Simulation summary

Task: estimate the SevenNet-0 (machine-learned potential) result for YLuO3 [No. 156].
Answer: shear modulus (Hill average) 35.57 GPa, Young's modulus (Hill average) 99.01 GPa, elastic constant C11 249.1 GPa, elastic constant C12 152.4 GPa, elastic constant C13 105.7 GPa and elastic constant C33 182.1 GPa

Q: What does DFT (PBE) give for AgCuIn [No. 160] (remark: doubtful)?
A: The density of states within about 0.2 eV of the Fermi level is 0.313 states/eV per atom.

Q: What does r2SCAN+rVV10 give for tantalum pentoxide [No. 25] (-3% (001) biaxial strain, out-of-plane dimension fixed)?
A: The computed smallest direct gap is 3.240 eV.
In the lab, unstrained Ta2O5 (Amm2) shows a band gap of 4.0 eV (powder, diffuse reflectance).

Q: What does DFT (PBEsol) give for BiAlO3 [P63/mmc] (on the lattice of InAlO3)?
A: The lowest optical phonon at the zone centre (negative if imaginary) is 62.22 cm⁻¹.

Task: estimate the DFT (PBE) result for Cu2GaAlO4 [C2/m].
Answer: formation energy -1.7 eV/atom

Q: What does DFT (PBE) give for Ga3AlP4 [No. 25] (-2% strain applied along the [001] axis)?
A: The longest distance from Al to its first shell of neighbours is 2.374 Å and the mean transverse strain is 0.624 %.

Q: What does PET-MAD-S 1.6 (machine-learned potential) give for Ge2SiC [No. 156] ((0001) in-plane biaxial strain of +1.5%)?
A: The volume is 17 Å³/atom.

Task: estimate the r2SCAN meta-GGA result for Sc2AlN3 [No. 71] ((001) in-plane biaxial strain of +3%).
Answer: volume 11 Å³/atom

Q: What does DFT-LDA give for CdMnZnS3 [No. 44] (remark: not the ground state)?
A: The electron effective mass is 3.37 m_e.

Q: What does DFT (PBE) give for Ba2PbHf3O9 [No. 123] ((110) in-plane biaxial strain of -1.5%) (remark: doubtful)?
A: The hole mass (harmonic mean over directions) is 1.422 m_e.

Task: estimate the PBE0@PBE result for aphthitalite (K3NaS2O8).
Answer: computed smallest direct gap 8.312 eV

Task: estimate the CHGNet 0.3.0 (machine-learned potential) result for Ta3SiC4 [No. 215] (+1% strain applied along the [001] axis).
Answer: energy relative to the unstrained cell 0.175 meV/atom and uniaxial stress, positive in tension 0.353 GPa

Task: estimate the DFT (PBEsol) result for NbZrTi2Si4 [No. 47] (+1.6% strain applied along the [001] axis).
Answer: longest distance from Nb to its first shell of neighbours 3.003 Å and mean transverse strain -0.666 %

Q: What does DFT (PBE) give for rutile tin dioxide (-1.5% strain applied along the [001] axis)?
A: The volume is 13 Å³/atom.
In experiments on unstrained SnO2 (P42/mnm), the volume is 11.92 Å³/atom (diffraction).

Q: What does DFT (PBEsol) give for Sr5CaSnGeO2 [No. 38]?
A: The lattice constant a is 5.050 Å, the lattice constant b is 9.837 Å, the lattice constant c is 10.10 Å, the density is 4.645 g/cm³ and the mean distance to the nearest neighbour is 2.657 Å.

Q: What does DFT-LDA give for Ba2TiRuO6 [No. 123]?
A: The density of states within about 0.2 eV of the Fermi level is 0.378 states/eV per atom and the largest spin moment on one atom is 0.000 μB.

Q: What does DFT (PBEsol) give for Al2PAs [No. 8]?
A: The shortest distance from Al to another atom is 2.370 Å.

Task: estimate the Stillinger-Weber (force field) result for HgZnS2 [No. 156].
Answer: lowest optical phonon at the zone centre (negative if imaginary) 74.55 cm⁻¹

Task: estimate the r2SCAN meta-GGA result for Ba2ZrHfO6 [No. 225].
Answer: density 7.254 g/cm³, mean distance to the nearest neighbour 2.258 Å, lattice constant a 8.370 Å and mean distance from the Hf site to its 6 nearest neighbours 2.080 Å

Task: estimate the PBE+U result for LiCoO2 [Fd-3m].
Answer: magnetic moment 0.0 μB/atom

Task: estimate the DFT (PBEsol) result for BC2N [No. 17] (-1% strain applied along the [001] axis).
Answer: energy relative to the unstrained cell 1.597 meV/atom and uniaxial stress, positive in tension -8.384 GPa

Task: estimate the DFT (PBEsol) result for CdZnTe2 [No. 166].
Answer: density of states within about 0.2 eV of the Fermi level 0.463 states/eV per atom and mean Fermi velocity 5.783 10⁵ m/s

Task: estimate the DFT (PBEsol) result for MnCoNi6 [P4/mmm] (-1.6% biaxial strain in the (001) plane).
Answer: magnetic moment 1.1 μB/atom

Task: estimate the DFT (PBEsol) result for ZnGeTi2O6 [No. 146].
Answer: hole mass (harmonic mean over directions) 6.685 m_e